DFT results

crystal & symmetry & system & functional & remark & calculated band gap E$_{g}$ [eV] & measured \\
\hline
PtSnO$_{4}$ (010) surface & #65 & 9.9 Å thick layer & HSE06 & - & 0.33 & - \\
Ti4In & Immm & - & BLYP & - & 0.00 & - \\
Hf$_{2}$In$_{2}$O$_{7}$ & #12 & - & HSE06 & - & 4.28 & - \\
MgZn2Te3 & I-4m2 & (100) surface, 10.9 Å film & PBEsol & - & 1.83 & - \\
NbZr$_{2}$ScC$_{4}$ & #74 & - & r²SCAN+rVV10 & - & 0.00 & - \\
InGaTe & P3m1 & (11-20) surface, 10.4 Å film & HSE12 & - & 0.00 & - \\
Ga$_{2}$CuSc$_{2}$ (100) surface & #127 & 9.7 Å thick layer & HSE06 & - & 0.00 & - \\
rock salt CaSe & #225 & - & LDA & - & 1.75 & band gap = 3.85 eV \\
Rb2NaMnO4 & P21/m & (010) surface, 11.9 Å film & HSE06 & - & 3.36 & - \\
GaSb (001) surface & #136 & 4.3 Å thick layer & HSE06 & - & 1.88 & bulk GaSb (F-43m): band gap = 0.68 eV (300 K) \\
Tl$_{2}$YNaCl$_{6}$ (11$\bar{2}$0) surface & #148 & 11.3 Å thick layer & HSE06 & - & 4.77 & - \\
SnSr$_{2}$S$_{3}$ (001) surface & #15 & 11.9 Å thick layer & r2SCAN & - & 2.18 & - \\
YCoAl2 & - & (001) film, about 14 Å thick, with Si for the outermost Al & HSE06 & - & 0.00 & - \\
YInIr2O7 & Imma & - & AM05 & - & 0.00 & - \\
BiMnO$_{4}$ (110) surface & #141 & 10.2 Å thick layer & LDA & - & 0.00 & - \\
Pb$_{4}$CuAuNi$_{2}$ & #10 & - & HSE06 & - & 0.00 & - \\
AlFe$_{2}$Si (110) surface & #123 & 7.9 Å thick layer & PBEsol+DMFT & - & 0.00 & - \\
NiInSb (110) surface & #216 & 6.6 Å thick layer & SG4 & - & 0.00 & - \\
InSb$_{5}$Se$_{4}$Te$_{5}$ & #8 & - & r²SCAN+D3(BJ) & - & 0.41 & - \\
PdRuTi$_{4}$ (110) surface & #123 & 4.3 Å thick layer & r2SCAN & - & 0.00 & - \\
UVC2 & Pnma & (100) surface, 8.3 Å film & r2SCAN & doubtful: the cell isn't fully relaxed & 0.00 & - \\
Sb$_{3}$AsS$_{6}$ & #11 & - & rVV10 & - & 0.27 & - \\
CdFrI$_{3}$ & #12 & - & r2SCAN & - & 3.25 & - \\
RhCaAsF (100) surface & #129 & 10.0 Å thick layer & HISS & - & 0.00 & - \\
Al$_{8}$Mo$_{3}$ (100) surface & #12 & 9.0 Å thick layer & r²SCAN+SOC & - & 0.00 & - \\
Zr$_{8}$Sc & - & slab cut parallel to the (001) plane, t ≈ 9 Å, outermost Sc atoms replaced with Y & r2SCAN & - & 0.00 & - \\
Ga$_{4}$InP$_{2}$As$_{3}$ (100) surface & #119 & 8.0 Å thick layer & HSE06 & - & 1.68 & - \\
Al$_{2}$Sc (10$\bar{1}$0) surface & #194 & 13.8 Å thick layer & HISS & - & 0.00 & bulk Al2Sc (C15 (Cu2Mg type), Fd-3m): band gap = 0 eV (a metal, no gap) \\
Zr$_{2}$Sc$_{2}$O$_{7}$ (010) surface & #12 & 8.9 Å thick layer & HSE12 & - & 5.93 & - \\
Sr2Sb & I4/mmm & (100) surface, 4.9 Å film & r2SCAN & - & 0.23 & - \\
CuPt3Co4O8 & R-3m & - & OFR2 & - & 0.00 & - \\
TaWVC$_{3}$ (11$\bar{2}$0) surface & #156 & 9.2 Å thick layer & SG4 & - & 0.00 & - \\